formula & space group & system & theory & remark & result & experiment \\
\hline
SnPbSSe & No. 160 & +2% biaxial strain in the (0001) plane & PET-MAD-S 1.6 (machine-learned potential) & - & elastic strain energy 4.354 meV atom⁻¹; direction-averaged in-plane stress σ_ip (positive for tension) 1.297 GPa & - \\
Fe3RbCs2F9 & No. 166 & - & PBE+U & - & lattice parameter a 6.343 Å; unit cell dimension c 22.68 Å & - \\
InScY2N4 & No. 12 & - & r2SCAN+rVV10 & - & computed band gap 1.35 eV & - \\
Pb2Si3C3Sn2 & No. 156 & - & rVV10 & - & density of states within about 0.2 eV of the Fermi energy 0.373 states/eV per atom & - \\
Ta3HfSi4 & No. 59 & - & DFT-LDA & - & computed band gap 0.00 eV & - \\
ordered MnSe0.5Te0.5 & No. 166 & - & GGA-PBE & - & computed direct band gap 0.518 eV & MnSe0.5Te0.5 (alloy, P63mc): band gap 2.7 eV (film, UV-visible optical transmission) \\
V2W2S5Te3 & No. 8 & - & PBE+D3(BJ) & - & formation enthalpy -0.66 eV atom⁻¹ & - \\
GeSi2 & No. 15 & -1.2% biaxial strain in the (001) plane & GGA-PBE & - & largest Si–ligand distance in the first coordination shell 2.433 Å; perpendicular strain ε_⊥ along the (001) normal 0.381 % & - \\
ordered Mo0.5W0.5O3 & No. 123 & - & GGA-PBE & without LO-TO splitting & highest optical phonon frequency at Γ 967 cm^-1 & - \\
chalcopyrite cadmium germanium phosphide & - & +0.75% uniaxial strain along [100] & GGA-PBEsol & - & computed direct band gap 0.780 eV & unstrained CdGeP2 (I-42d): band gap 1.8 eV (0 K) \\
Co5Pt2Cu & P3m1 & - & r2SCAN meta-GGA & - & total magnetic moment per atom 1.20 Bohr magnetons per atom & - \\
Pb2HfZrO6 & P4/mmm & - & GGA-PBE & - & computed direct band gap 2.348 eV & - \\
Co6HfGe4Si2 & No. 187 & - & vdW-DF-cx & - & density of states within about 0.4 eV of the Fermi energy 0.698 states/eV per atom & - \\
PbB2SiO6 & No. 148 & - & MACE-MPA-0 (machine-learned potential) & - & formation enthalpy -2.39 eV atom⁻¹ & - \\
NbMo2N3 & No. 174 & -0.75% uniaxial strain along [0001] & r2SCAN meta-GGA & - & mean lateral strain ε_lat 0.214 % & - \\
ZnCdMgO3 & No. 8 & +4.5% shear strain between [010] and [001] & SevenNet-l3i5 (machine-learned potential) & without LO-TO splitting & highest optical phonon frequency at Γ 523 cm^-1 & - \\
SnMgO2 & No. 99 & - & PBE+D3(BJ) & - & V/N 17.1 Å3/atom & - \\
SnSi5C6 & No. 156 & -1.2% biaxial strain in the (0001) plane & PBE+D3 & - & electron effective mass 0.49 m0 & - \\
B20 manganese monosilicide & No. 198 & +1% biaxial strain in the (001) plane, other dimensions held & GGA-PBEsol & - & nearest-neighbor distance averaged over all atoms 2.272 Å; d_min(Si–first shell) 2.272 Å; largest Si–ligand distance in the first coordination shell 2.791 Å & - \\
Cd7S6Se & No. 160 & -0.5% biaxial strain in the (0001) plane & PW91 & - & V/N 26.7 Å3/atom & - \\
AuBe5-type Ni5Zr & - & - & GGA-PBE & - & density of states within about 0.2 eV of the Fermi energy 1.167 states/eV per atom; spin polarization P close to the Fermi level -23.44 %; maximum local spin moment 0.277 Bohr magnetons & - \\
titanium orthosilicate & No. 166 & - & SevenNet-l3i5 (machine-learned potential) & - & V/N 20.6 Å3/atom & - \\
VMg4N4 & No. 215 & +2.4% biaxial strain in the (110) plane & PET-OMat-S (machine-learned potential) & - & V/N 12.8 Å3/atom & - \\
Pt3PdGeSi3 & Pm & -2% uniaxial strain along [100] & SevenNet-l3i5 (machine-learned potential) & - & elastic strain energy 2.277 meV atom⁻¹; σ_uniaxial (tensile > 0) -2.353 GPa & - \\